{"compound": "wurtzite BeO", "space_group": "P63mc", "system": "[0001]–[11-20] shear strain: +1.12%", "method": "DFT-PBEsol", "static dielectric constant": 7.1, "measured": "unstrained BeO (P63mc): static permittivity = 6.8 (99.5% BeO ceramic)"}
{"compound": "AlN", "space_group": "F-43m", "method": "DFT-PBEsol", "static dielectric constant": 8.5, "measured": "AlN (F-43m): static permittivity = 8.07 (film, from the ellipsometric dielectric function)"}
{"compound": "tetragonal hafnium oxide (HfO2)", "space_group": "P42/nmc", "system": "pressurized to 2 GPa", "method": "DFT-r2SCAN", "static dielectric constant": 85.4, "measured": "HfO2 (phase not stated): static permittivity = 25 (gate dielectric)"}
{"compound": "tetragonal CsAuCl3 perovskite", "space_group": "I4/mmm", "system": "+2.4% uniaxial strain along [001]", "method": "DFT-PBEsol", "remark": "doubtful", "static dielectric constant": 18.0}
{"compound": "rhombohedral TiBaO3", "method": "DFT-PBE", "static dielectric constant": 31.5, "measured": "static permittivity = 500 (trigonal perovskite, 173 to 203 K, approximate, below 100 MHz)"}
{"compound": "trigonal indium scandium nitride (InScN2)", "space_group": "P3m1", "system": "-1% [1-100] uniaxial strain", "method": "DFT-PBEsol", "static dielectric constant": 12.9}
{"compound": "rhombohedral lanthanum nickel zinc oxide (La2NiZnO6)", "space_group": "R-3", "system": "+3% [0001] uniaxial strain", "method": "DFT-PBEsol", "remark": "doubtful", "static dielectric constant": 33.6}
{"compound": "TaSbO5", "space_group": "Pm", "method": "DFT (LDA)", "static dielectric constant": 21.8}
{"compound": "Sr2ZnN2", "space_group": "I4/mmm", "system": "-2% biaxial strain in the (100) plane", "method": "DFT-PBEsol", "remark": "doubtful", "static dielectric constant": 17.0}
{"compound": "monoclinic indium gallium aluminum phosphide (In2GaAlP4)", "space_group": "Cm", "system": "under biaxial strain of -2% in the (001) plane", "method": "DFT-r2SCAN", "static dielectric constant": 11.4}
{"compound": "In2GaAlO6", "space_group": "R3", "method": "DFT-PBEsol", "static dielectric constant": 13.8}
{"compound": "trigonal BeCdSSe", "space_group": "P3m1", "method": "DFT-PBE", "remark": "doubtful", "static dielectric constant": 10.5}
{"compound": "rhombohedral CdCs4AsP", "space_group": "R3m", "method": "DFT-PBEsol", "remark": "doubtful", "static dielectric constant": 9.4}
{"compound": "rock-salt AgCl", "space_group": "Fm-3m", "system": "relaxed from the rocksalt structure", "method": "DFT-PBEsol", "static dielectric constant": 12.2, "measured": "static permittivity = 12.3 (at 2 MHz)"}
{"compound": "hexagonal Ga2SeS", "space_group": "P63mc", "system": "under biaxial strain of -0.75% in the (0001) plane", "method": "PBE+D3(BJ)", "static dielectric constant": 9.4}
{"compound": "GaAlN2", "space_group": "Pmn21", "system": "at 4 GPa", "method": "DFT-PBEsol", "static dielectric constant": 9.2}
{"compound": "trigonal magnesium zinc oxide (Mg5ZnO6)", "space_group": "P31m", "system": "pressurized to 15 GPa", "method": "DFT-PBEsol", "static dielectric constant": 6.7}
{"compound": "vacancy-ordered double perovskite PtCs2Cl6", "system": "+1% [111] uniaxial strain, lateral dimensions fixed", "method": "DFT-PBEsol", "static dielectric constant": 5.6}
{"compound": "FeNbSb half-Heusler", "method": "DFT-PBEsol", "remark": "doubtful", "static dielectric constant": 42.2}
{"compound": "orthorhombic magnesium zinc oxide (MgZn3O4)", "space_group": "Pmm2", "system": "under biaxial strain of -1% in the (001) plane", "method": "DFT-PBEsol", "remark": "doubtful", "static dielectric constant": 8.7}
{"compound": "β-Li3N", "space_group": "P63/mmc", "method": "DFT-PBEsol", "static dielectric constant": 13.1, "measured": "Li3N (P6/mmm): static permittivity = 6 (along c, infrared reflectivity)"}
{"compound": "rhombohedral strontium titanium oxide (SrTiO3)", "space_group": "R3m", "method": "DFT-PBEsol", "remark": "doubtful", "static dielectric constant": 391.1, "measured": "SrTiO3 (Pm-3m): static permittivity = 310 (293 K)"}
{"compound": "rhombohedral NaLiClBr", "space_group": "R3m", "system": "under biaxial strain of +3% in the (0001) plane", "method": "DFT-PBE", "static dielectric constant": 23.6}
{"compound": "Ga2PAs", "space_group": "P-4m2", "method": "DFT-PBE", "remark": "doubtful", "static dielectric constant": 14.6}
{"compound": "ZrO2", "space_group": "P42/nmc", "system": "-3.6% biaxial strain in the (110) plane, other dimensions held", "method": "DFT-PBE", "static dielectric constant": 35.3, "measured": "unstrained ZrO2 (tetragonal, P42/nmc): static permittivity = 26 (ceramic, 298 K, at 100 kHz)"}
{"compound": "trigonal lutetium gallium oxide (LuGaO3)", "space_group": "P3m1", "method": "DFT-PBEsol", "static dielectric constant": 13.6}
{"compound": "rock-salt ZnO", "system": "under biaxial strain of -1.6% in the (001) plane", "method": "DFT-PBEsol", "static dielectric constant": 30.2, "measured": "unstrained ZnO (wurtzite, P63mc): static permittivity = 8.5 (averaged)"}
{"compound": "trigonal yttrium lutetium oxide (YLuO3)", "space_group": "P3m1", "system": "under biaxial strain of -1.5% in the (0001) plane", "method": "DFT-PBE", "static dielectric constant": 20.9}
{"compound": "diaspore-type HScO2", "method": "DFT-PBEsol", "static dielectric constant": 13.6}
{"compound": "cubic gallium aluminum nitride (Ga3AlN4)", "space_group": "P-43m", "system": "under biaxial strain of +2% in the (001) plane", "method": "DFT-PBEsol", "static dielectric constant": 10.2}
{"compound": "tetragonal AgLiBaGeSe4", "space_group": "I-4", "system": "+1% [001] uniaxial strain", "method": "DFT-r2SCAN", "remark": "doubtful", "static dielectric constant": 10.2}
{"compound": "orthorhombic HfSiO4", "space_group": "Cmmm", "system": "under biaxial strain of +1.2% in the (100) plane", "method": "DFT-PBE", "static dielectric constant": 35.9, "measured": "unstrained HfSiO4 (amorphous): static permittivity = 11"}